Calculated properties

[revTPSS] TaWMoAs3 [P3m1, no. 156]: volume = 16.2 Å³/atom
[GGA-PBEsol] CoNiAl2 [P4/mmm, no. 123], +1% biaxial strain in the (001) plane: volume = 11.6 Å³/atom
[r²SCAN+rVV10] ordered AlSe0.5S0.5 [P3m1, no. 156], at 4.5 GPa: volume = 21.1 Å³/atom
[GGA-PBE] TlNbS3 [Pnma, no. 62]: volume = 24.2 Å³/atom
[r²SCAN] TlRbH2 [P4/mmm, no. 123]: volume = 20.6 Å³/atom
[GGA-PBE] cubic HfO2 [Fm-3m] (remark: doubtful): volume = 10.9 Å³/atom [measured: volume = 11.15 Å³/atom (diffraction)]
[vdW-DF2] Ga3B2Sb5 [R3m]: volume = 28.2 Å³/atom
[GGA-PBEsol] Mg2Ni3P [R-3m], +1.5% uniaxial strain along [0001]: volume = 12.6 Å³/atom